DFT results

When trigonal ordered Ga0.75Al0.25N (space group P3m1) (+0.8% strain applied along the [0001] axis) is calculated with GGA-PBEsol, the calculated band gap is 2.24 eV. Measurements on Ga0.75Al0.25N (alloy, amorphous) find an optical gap of 4.1 eV (film, from transmission cutoff near 300 nm, UV-visible transmission).
We ran r2SCAN meta-GGA on orthorhombic ordered Zr0.5Ti0.5O2 (space group Pmmm) (+2% strain applied along the [001] axis) and found that its lattice constant a is 3.105 Å, its lattice constant b is 6.701 Å, its lattice constant c is 6.864 Å, its density is 4.724 g/cm³, its mean distance to the nearest neighbour is 2.015 Å and its shortest distance from Zr to its first shell of neighbours is 2.057 Å. As measured, unstrained Zr0.5Ti0.5O2 (orthorhombic, Pbcn) has a density of 5.15 g/cm³ (theoretical density from unit cell).
We ran revPBE on orthorhombic Cr3ZrN4 (space group Cmmm) (remark: doubtful) and found that its density of states within about 0.2 eV of the Fermi level is 0.296 states/eV per atom and its spin polarisation near the Fermi level is 19.66 %.
When HfW2CN2 (space group P-3m1) is calculated with GGA-PBE (remark: doubtful: it includes the strain energy of another functional's geometry), the formation energy is -0.40 eV/atom.
We ran PET-OMAD-S (machine-learned potential) on monoclinic AlGaYN3 (space group P21) (+2.4% strain along the [010] axis, no transverse cell relaxation) and found that its energy relative to the unstrained cell is 5.543 meV/atom and its uniaxial stress, positive in tension is 5.656 GPa.
When In3As2Sb (space group P3m1) is calculated with GGA-PBE, the volume is 31.9 Å³/atom.
When tetragonal V4NbSi3 (space group I4/mcm) (+3.6% equibiaxial strain in (001), other strain components zero) is calculated with PET-OMAD-S (machine-learned potential), the energy relative to the unstrained cell is 47.03 meV/atom and the mean in-plane stress, positive in tension is 14.33 GPa.
When monoclinic Zn3BeO4 (space group Cm) is calculated with DFT-LDA, the volume is 10.1 Å³/atom.
When KAg2I3 (space group Cmcm) is calculated with GGA-PBEsol, the hole mass (harmonic mean over directions) is 0.637 m_e, the shear modulus (Hill average) is 5.97 GPa, the Young's modulus (Hill average) is 15.64 GPa, the Poisson's ratio (Hill average) is 0.310 and the longitudinal speed of sound in a polycrystal is 2.109 km/s.
When cubic Ni4Fe3YO12 (space group Im-3) is calculated with PBE+U, the formation energy is -1.51 eV/atom.
We ran PBE+SOC on omega-phase Ti and found that its density of states within about 0.2 eV of the Fermi level is 0.917 states/eV per atom and its mean Fermi velocity is 2.448 10⁵ m/s.
When β-quartz GeO2 (space group P6222) is calculated with GGA-PBE, the formation energy is -1.43 eV/atom. In the lab, GeO2 (hexagonal, P3121) shows a formation enthalpy of -551 kJ/mol (298 K).
When trigonal Nb3Hf3C4 (space group P3m1) is calculated with DFT-LDA, the density is 10.52 g/cm³, the mean distance to the nearest neighbour is 2.178 Å, the lattice constant a is 3.172 Å, the lattice constant c is 15.63 Å and the mean distance from the Hf site to its first shell of neighbours is 2.237 Å.
We ran GGA-PBE on tetragonal WSe3 (space group P-421m) and found that its formation energy is -0.02 eV/atom.
When Li2CoTiO4 (space group P-1) is calculated with r2SCAN meta-GGA (remark: doubtful), the mean electron effective mass is 3.40 m_e.
We ran MACE-MPA-0 (machine-learned potential) on tetragonal Al2RhRu (space group P4/mmm) and found that its volume is 13.5 Å³/atom.
When cubic CaCl2 (space group Fm-3m) is calculated with GW (G0W0@PBE), the calculated smallest direct gap is 7.773 eV. When CaCl2 (Pnnm) is measured, the band gap is 10.5 eV (single crystal, XPS and quantum yield).
We ran GGA-PBE on cubic FeEu3O (space group Pm-3m) and found that its net magnetic moment is 4.71 μB/atom.
We ran GGA-PBEsol on tetragonal FeMn (space group P4/mmm) (remark: doubtful) and found that its lowest optical phonon at the zone centre (negative if imaginary) is 163.6 cm⁻¹.
When TaMo3 (space group Pmma) is calculated with SevenNet-l3i5 (machine-learned potential), the energy relative to the Fm-3m order is 15.43 meV/atom.
We ran GGA-PBEsol on rhombohedral Mn3CuLi2O8 (space group R3m) and found that its net magnetic moment is 0.57 μB/atom.
We ran GGA-PBE on rhombohedral Al3B2As3Bi2 (space group R3m) (at a pressure of 4 GPa) and found that its lattice constant a is 3.901 Å, its lattice constant c is 49.10 Å, its density is 5.737 g/cm³, its mean distance to the nearest neighbour is 2.341 Å and its mean distance from the Bi site to its 4 nearest neighbours is 2.507 Å.
We ran SevenNet-0 (machine-learned potential) on AlV3O6 (space group R3) and found that its bulk modulus is 181 GPa.
When w-BN (+1.6% isotropic strain within the (10-10) plane) is calculated with GW (G0W0@PBE), the calculated smallest direct gap is 10.11 eV. When BN (hexagonal (layered), P63/mmc) is measured, the smallest direct gap is 6.42 eV (film, 300 K, photocurrent excitation spectroscopy).